compound; symmetry; method; remark; calculated band gap [eV]; lab value
KSmGeSe₄; P2₁, monoclinic; r2SCAN+rVV10; 4f levels left out; 2.03; band gap 2.2 eV
C12H17Cl3N2Pd; P-1; hybrid DFT (HSE06); -; 3.95; -
Sr2LaPaBi4; P2/m; hybrid DFT (HSE06); -; 0.45; -
SrLa5Au6; Cmmm; DFT (r2SCAN); -; 0.00; -
C₉H₁₁O₃N; P1, triclinic; r2SCAN+rVV10; -; 3.79; -
CuZnP₂O₇; P-1, triclinic; hybrid DFT (HSE06); -; 4.40; -
BaIn₂Te₄; I4/m, tetragonal; hybrid DFT (HSE06); -; 1.56; -
InOF (indium oxide fluoride); Pbcm, orthorhombic; hybrid DFT (HSE06); -; 2.76; -
Na₃CuSe₂; R-3c, rhombohedral; hybrid DFT (HSE06); -; 2.89; -
Mg2NiPdAs2; Ibam; DFT (r2SCAN); -; 0.00; -
Cs₂Mn(SO₄)F₃; P2₁/c, monoclinic; r2SCAN+U; -; 2.04; -
KCdPS4; P21/m; hybrid DFT (HSE06); -; 3.10; -